crystal  space group  system  method  result  expt.
ZrInCN  P4/mmm  -  PBE  density of states N(E) averaged over approximately EF ± 0.2 eV 0.211 states/eV per atom; Fermi velocity averaged over the Fermi surface 7.313 10⁵ m/s  -
Al8AgCuNi2Pt4  Imm2  -  PBE  first-shell Al bond distance (max.) 3.244 angstrom  -
La2Si2O7  Fd-3m  -  PBE  ΔEf -2.82 eV per atom  -
Fe-Co-Pt-Ni compound Fe4CoPt2Ni  R3m  -  EAM (force field)  volume per atom 11.7 Å^3/atom  -
SnGeS2Se2  Pm  +0.8% [001] uniaxial strain  PET-OMAD-S+D3(BJ) (machine-learned potential)  E(ε) − E(0) 0.449 meV atom⁻¹; uniaxial stress (+ tensile, − compressive) 0.835 GPa  -
wurtzite cadmium telluride  P6_3mc  -  RPBE+D3  volume per atom 35.8 Å^3/atom  CdTe (F-43m): volume = 34.01 Å³/atom (diffraction)
platinum palladium nickel silicide (PtPd2NiSi2)  P-4m2  -1.5% biaxial strain parallel to (100)  PET-OMat-S (machine-learned potential)  volume per atom 14.8 Å^3/atom  -
ScGaAl2N4  Cm  -  r2SCAN+rVV10  conduction-band effective mass 0.30 m_0  -
InLiPI  R3m  at a pressure of 1 GPa  GLLB-SC  conduction-band effective mass 0.41 m_0  -
rutile-type silica  -  applied [001]–[100] shear of +2.4%  r2SCAN  calculated smallest valence-to-conduction band gap at the same k-point 5.697 eV  unstrained SiO2 (P42/mnm): optical gap = 8.75 eV (single crystal, 290 K, optical absorption threshold)
α-boron suboxide  -  -0.8% [1-100] uniaxial strain  HSE06@PBE  calculated band-gap energy 2.84 eV  -
boron antimonide  Fmm2  -  PBE0  calculated band-gap energy 0.00 eV  -
ordered PbGe0.5Si0.5  R3m  -  PET-OMat-S (machine-learned potential)  Voigt–Reuss–Hill shear modulus 24.56 GPa; E_VRH 61.93 GPa; elastic stiffness constant C11 80.48 GPa; elastic stiffness constant C12 27.38 GPa; elastic stiffness constant C13 22.25 GPa; elastic stiffness constant C33 83.40 GPa  -
rutile GeO2  P42/mnm  -1% biaxial strain in the (001) plane  PBEsol  out-of-plane strain ε⊥ for the (001) orientation 0.660 %  -
wurtzite beryllium oxide  -  applied [0001]–[11-20] shear of +2.25%  PET-OMat-S (machine-learned potential)  E(ε) − E(0) 1.400 meV atom⁻¹; shear stress 2.841 GPa  -
tungsten phosphide  P6_3mc  -  LDA  density of states N(E) averaged over approximately EF ± 0.2 eV 0.653 states/eV per atom; Fermi velocity averaged over the Fermi surface 4.468 10⁵ m/s  -